Crystal & Space group & Theory & Estimated Ce³⁺ 5d→4f emission energy [eV] \\
\hline
lanthanum lutetium oxide (LaLuO$_{3}$) & #73 & an estimate of Ce³⁺'s light (r2SCAN+U ΔSCF and a learned potential's force constants, scaled to measurement) & 1.84 \\
La$_{3}$N$_{11}$Si$_{6}$ & #100 & an estimate of Ce³⁺'s light (PBEsol ΔSCF and a learned potential's force constants, scaled to measurement) & 2.31 \\
Ba$_{3}$Li$_{4}$N$_{6}$Si$_{2}$ & #12 & an estimate of Ce³⁺'s light (r2SCAN+U ΔSCF and a learned potential's force constants, scaled to measurement) & 1.83 \\
CaLuO$_{4}$Y & #62 & an estimate of Ce³⁺'s light (PBEsol ΔSCF and a learned potential's force constants, scaled to measurement) & 2.31 \\